Calculations on ordered Sn0.5Si0.5S2 (C2) with PBEsol+D3 (remark: doubtful: it relaxed to a cell whose proportions differ from the given one's by over 8%) yield a calculated bandgap of 1.42 eV. With r²SCAN, we obtain for HgPbSTe (R3m) a ΔH_f of -0.31 eV/atom. With r²SCAN+rVV10, we obtain for rhombohedral graphite (carbon) (R-3m) (-2% isotropic strain within the (0001) plane) a relative change in the (0001) interplanar spacing of -0.488 %. With PBE+U, we obtain for Gd2Co2Pb (P4/mbm) a ΔH_f of -0.20 eV/atom. Calculations on PbSrNb2O6 (P4/mmm) (+1.2% isotropic strain within the (001) plane) with GGA-PBE yield a DOS near E_F (about ±0.2 eV) of 0.330 states/eV per atom, a strain energy E_s of 3.862 meV atom⁻¹ and an avg. in-plane stress (+ = tension) of 3.896 GPa. With PBE+D3(BJ), we obtain for ordered W0.75Mo0.25S2 (P-6m2) (-0.5% [1-100] uniaxial strain) a length of lattice vector a of 3.142 Å, a lattice constant c of 24.27 Å, a crystallographic density D_x of 7.212 g/cm^3, a mean distance to the closest neighbouring atom of 2.402 Å, a shortest S–X distance (X in the first shell) of 2.396 Å and a longest S–neighbour distance in the first coordination sphere of 2.407 Å. With r²SCAN+D3(BJ), we obtain for wurtzite AlN (P63mc) (remark: without LO-TO splitting) an ω_max(Γ) of 747 cm^-1. When AlN (F-43m) is measured, the highest zone-centre phonon is 646 cm⁻¹ (film, infrared spectroscopic ellipsometry). With vdW-DF-cx, we obtain for GaAlO3 (I4/mcm) an average volume per atom of 9.5 A^3/atom. With r²SCAN, we obtain for Co3NiSi8 (I4/mmm) a calculated bandgap of 0.00 eV. Calculations on Sr2TiSnO6 (I4/m) (+1.6% [001] uniaxial strain) with GGA-PBEsol yield an average volume per atom of 12.6 A^3/atom. With PET-OMAD-S (machine-learned potential), we obtain for In2AlP2As (P3m1) an average volume per atom of 24.5 A^3/atom. With MACE-MPA-0 (machine-learned potential), we obtain for PtCoSi2 (Pmn21) a ΔH_f of -0.61 eV/atom. With PET-OMat-S (machine-learned potential), we obtain for Ce3Hg (I4/mmm) an average volume per atom of 27.1 A^3/atom. With LDA, we obtain for Ca4CI4 (I4/mmm) an average volume per atom of 27.3 A^3/atom. Calculations on W8SiCN6 (Fmm2) (-1% [100] uniaxial strain) with GGA-PBEsol yield a length of lattice vector a of 5.757 Å, a b-axis length of 5.831 Å, a lattice constant c of 20.43 Å, a crystallographic density D_x of 15.45 g/cm^3, a mean distance to the closest neighbouring atom of 2.192 Å and a shortest C–X distance (X in the first shell) of 2.259 Å. Calculations on ordered W0.5Mo0.5Se3 (P21) with GGA-PBEsol yield an average volume per atom of 24.7 A^3/atom. Calculations on CsBa2AsBr2 (P-6m2) (+1.5% biaxial strain in the (0001) plane) with r²SCAN yield a static relative permittivity of 11.0. With GGA-PBE, we obtain for monoclinic HfO2 (P21/c) a calculated bandgap of 4.07 eV. In experiments on it, the band gap is 5.7 eV (monoclinic). Calculations on AuCuSn (I4/mmm) with GGA-PBE yield a crystallographic density D_x of 11.16 g/cm^3, a mean distance to the closest neighbouring atom of 2.721 Å, a length of lattice vector a of 4.169 Å, a lattice constant c of 12.98 Å and an average nearest-neighbor distance at the 9-coordinate Au site of 2.823 Å. Calculations on ordered Cd0.5Hg0.5Cl2 (C2/m) with PBE+D3(BJ) (remark: without LO-TO splitting) yield an ω_max(Γ) of 218 cm^-1. Calculations on ordered Sn0.5Ge0.25Si0.25O2 (I-4) (+1.5% isotropic strain within the (100) plane) with PBEsol+D3 (remark: doubtful) yield a hole eff. mass (directional harmonic avg.) of 0.762 mₑ. Calculations on NbTa (P4/mmm) with MACE-MPA-0 (machine-learned potential) yield a softest optical mode frequency at q = 0 (negative if unstable) of 104.8 cm^-1. Calculations on ordered Sc3Ga0.5Al0.5C (P4/mmm) with GGA-PBEsol yield a length of lattice vector a of 4.451 Å, a lattice constant c of 8.903 Å, a crystallographic density D_x of 3.676 g/cm^3 and a mean distance to the closest neighbouring atom of 2.407 Å. Calculations on ordered W0.5Mo0.5SSe (Cm) (+1% isotropic strain within the (100) plane) with GFN1-xTB (tight binding) yield a strain energy E_s of 2.167 meV atom⁻¹ and an avg. in-plane stress (+ = tension) of 1.878 GPa. With revTPSS, we obtain for InGa2AlO6 (R3) (-2.4% biaxial strain in the (0001) plane) (remark: doubtful) a hole eff. mass (directional harmonic avg.) of 2.412 mₑ. Calculations on CdSiNSb (P3m1) (+1.5% uniaxial deformation along [1-100], cell otherwise fixed) with GGA-PBE yield a calculated bandgap of 0.00 eV. Calculations on ordered SrHf0.5Ti0.5O3 (P4/mmm) (pressure: 5 GPa) with GGA-PBE yield a (V − V_0)/V_0 of -2.854 %. With r²SCAN, we obtain for berlinite (aluminium orthophosphate) (P3121) (remark: doubtful) a hole eff. mass (directional harmonic avg.) of 3.820 mₑ. With GGA-PBE, we obtain for CoNi3Si8 (Cmmm) (+1% biaxial strain in the (001) plane) a DOS near E_F (about ±0.4 eV) of 0.232 states/eV per atom, a strain energy E_s of 2.275 meV atom⁻¹ and an avg. in-plane stress (+ = tension) of 2.849 GPa. With GGA-PBEsol, we obtain for ordered InAs0.5P0.5 (P-4m2) (under biaxial strain of +2.4% in the (001) plane, other dimensions fixed) a strain energy E_s of 11.83 meV atom⁻¹ and an avg. in-plane stress (+ = tension) of 2.829 GPa. Calculations on beta-lithium aluminide (Fd-3m) (+3% [001] uniaxial strain) with TPSS yield an average volume per atom of 15.9 A^3/atom. With HSE03, we obtain for ordered SrZr0.5Ti0.5O3 (I4/m) (-0.5% [001] uniaxial strain) a calculated smallest direct gap of 3.960 eV.